Simulation summary

crystal; symmetry; system; functional; remark; result; lab value
HfTiGe₂Si₂; F222; -2.4% (001) biaxial strain; DFT (PBE); -; "density of states within about 0.2 eV of the Fermi level 0.357 states/eV per atom; energy relative to the unstrained cell 16.73 meV/atom; mean in-plane stress, positive in tension -7.391 GPa"; -
ScGa₂AlO₆; R3; -; r2SCAN meta-GGA; -; volume 9.8 Å³ per atom; -
Bi₂Se₃; -; freestanding sheet; PET-OMat-S (machine-learned potential); without LO-TO splitting; top optical phonon 174 cm⁻¹; -
Co₂NiGe₆; P3̄m1; under an applied pressure of 12 GPa; SCAN; -; density of states within about 0.2 eV of the Fermi level 0.235 states/eV per atom; -
TaSi₅C₅Sn; P3; uniaxial ε_[112̄0] = +3%, ε⊥ = 0; DFT (PBEsol); -; density of states within about 0.4 eV of the Fermi level 0.224 states/eV per atom; -
rutile GeO₂; P4₂/mnm; +0.75% uniaxial deformation along [001]; DFT (PBEsol); -; theoretical smallest direct gap 1.482 eV; unstrained GeO2 (rutile, P42/mnm): band gap = 4.6 eV (single crystal, spectroscopic ellipsometry)
KYHf₂O₆; Amm2; -; MACE-MPA-0 (machine-learned potential); -; volume 14.0 Å³ per atom; -
ZrSnS₂Se₂; P2/m; -; optB88-vdW; -; density of states within about 0.2 eV of the Fermi level 0.204 states/eV per atom; -
TaMo3S8; P-6m2; -; GFN1-xTB (tight binding); doubtful: it relaxed to a cell whose proportions differ from the given one's by over 8%; density of states within about 0.4 eV of the Fermi level 0.228 states/eV per atom; -
GeSe; -; sheet, +3.2% biaxial strain in its plane; DFT (PBE); -; theoretical smallest direct gap 1.182 eV; -
Ta₂RuIrO₈; Cmmm; -; SevenNet-0 (machine-learned potential); -; lowest optical phonon at the zone centre (negative if imaginary) 16.77 cm⁻¹; -
Hf₃VS₈; P2/m; -2% uniaxial deformation along [010]; PBE+D3(BJ); -; "density of states within about 0.4 eV of the Fermi level 0.282 states/eV per atom; spin polarisation near the Fermi level 72.81 %; largest spin moment on one atom 1.040 μB; energy relative to the unstrained cell 3.695 meV/atom; uniaxial stress, positive in tension -2.890 GPa"; -
LaMgSi; I41md; -; DFT (PBE); -; density of states within about 0.2 eV of the Fermi level 0.728 states/eV per atom; -
CsRb₂Fe₂F₇; I4/mmm; -; PBE+U; -; volume 17.5 Å³ per atom; -
3C-SiC; F4̄3m; -; revPBE; -; energy of formation -0.23 eV per atom; formation enthalpy = -73.1 kJ/mol (give or take 0.033, at 298 K)
Ag₃Cd; Pnnm; -; DFT (PBEsol); -; "lattice constant a 4.981 Å; lattice constant b 9.466 Å; lattice constant c 2.942 Å; density 10.44 g/cm³; mean distance to the nearest neighbour 2.890 Å; shortest distance from Ag to its first shell of neighbours 2.889 Å"; -
LiScF4; R-3m; -; DFT (PBE); -; "lattice constant a 3.716 Å; lattice constant c 17.23 Å; density 3.092 g/cm³; mean distance to the nearest neighbour 2.118 Å; shortest distance from F to its first shell of neighbours 1.992 Å; longest distance from F to its first shell of neighbours 2.604 Å"; -
NiAg₂Al₅; Pmm2; +2.4% (001) biaxial strain; MACE-MPA-0 (machine-learned potential); -; "energy relative to the unstrained cell 5.775 meV/atom; mean in-plane stress, positive in tension 2.491 GPa"; -
KNaCr₂Se₄; C2/m; FM spin arrangement; vdW-DF-cx; -; net moment 0.75 μB per atom; -
CdPbO2; P4mm; at 6 GPa; rev-vdW-DF2; doubtful; mean electron mass 0.58 electron masses; -
BaFe2PAs; I4mm; -1.5% biaxial strain in the (110) plane; DFT (PBEsol); -; theoretical band gap 0.00 eV; -
CuZnAlP₂; Pmmm; -; DFT-LDA; -; theoretical band gap 0.00 eV; -
Co₇Cu; C2/m; uniaxial ε_[001] = +1%, ε⊥ = 0; vdW-DF-C09; -; "density of states within about 0.2 eV of the Fermi level 1.114 states/eV per atom; spin polarisation near the Fermi level -71.79 %; largest spin moment on one atom 1.602 μB"; -
TiPtS₄; P2/m; -; rev-vdW-DF2; doubtful: the gap is so narrow that the bands may be inverted; hole mass (harmonic mean over directions) 0.405 m_e; -